First-principles data

HSE06 hybrid DFT predicts that hexagonal BaSi<sub>2</sub> (space group P6/mmm) (-3% isotropic strain within the (11-20) plane) has a volume of 24 Å³ per atom. When unstrained BaSi2 (P6/mmm) is measured, the volume is 26.87 Å³/atom (diffraction).

HSE06 hybrid DFT gives Mg3ZnCd (space group Imm2) (at 1.5 GPa) a volume of 21 Å³ per atom.

HSE06 hybrid DFT gives tetragonal Al<sub>2</sub>ZnSc<sub>3</sub> (space group P4/mmm) a volume of 19 Å³ per atom.

DFT (PBEsol) predicts that rhombohedral Al<sub>3</sub>NiW<sub>2</sub> (space group R-3m) has a volume of 14 Å³ per atom.

PET-OMAD-S (machine-learned potential) gives cubic AuPdYMg (space group F-43m) a volume of 19 Å³ per atom.

rVV10 predicts that rhombohedral PtSnHfSe<sub>6</sub> (space group R3) (P = 1.5 GPa) has a volume of 24 Å³ per atom.

OFR2 predicts that orthorhombic Sn<sub>3</sub>Si<sub>6</sub>C (space group Imm2) has a volume of 22 Å³ per atom.

HSE06 hybrid DFT gives trigonal InLiCs<sub>2</sub>Cl<sub>6</sub> (space group P-3m1) (uniaxial [1-100] strain of +1.5%) a volume of 30 Å³ per atom. In the lab, unstrained InLiCs2Cl6 (R-3m) shows a volume of 28.02 Å³/atom (diffraction).

PET-OMat-S (machine-learned potential) gives tetragonal Zn<sub>3</sub>PdSr (space group I4mm) a volume of 21 Å³ per atom.

PET-OMAD-S (machine-learned potential) gives trigonal Zn<sub>5</sub>S<sub>4</sub>Te (space group P3m1) (uniaxial [1-100] strain of -3%) a volume of 21 Å³ per atom.

r2SCAN+SOC gives rhombohedral IrTi<sub>2</sub>N (space group R-3m) a volume of 12 Å³ per atom.

HSE06 hybrid DFT predicts that hexagonal NbN (space group P-62m) has a volume of 11 Å³ per atom. In the lab, NbN (Fm-3m) shows a volume of 10.52 Å³/atom (diffraction).

DFT (PBEsol) gives tetragonal Hg<sub>2</sub>ZnPbS<sub>4</sub> (space group I-42m) a volume of 25 Å³ per atom.

AM05 predicts that tetragonal TlNa<sub>2</sub>PSe<sub>4</sub> (space group I-42m) (P = 6 GPa) has a volume of 23 Å³ per atom.

SOGGA11 predicts that ScAlCO (space group R-3m) has a volume of 12 Å³ per atom. As measured, it has a volume of 11.55 Å³/atom (293 K, diffraction).

PET-MAD-S 1.6 (machine-learned potential) gives tetragonal GaZn<sub>2</sub>Rh<sub>4</sub>Hf (space group P4/mmm) a volume of 14 Å³ per atom.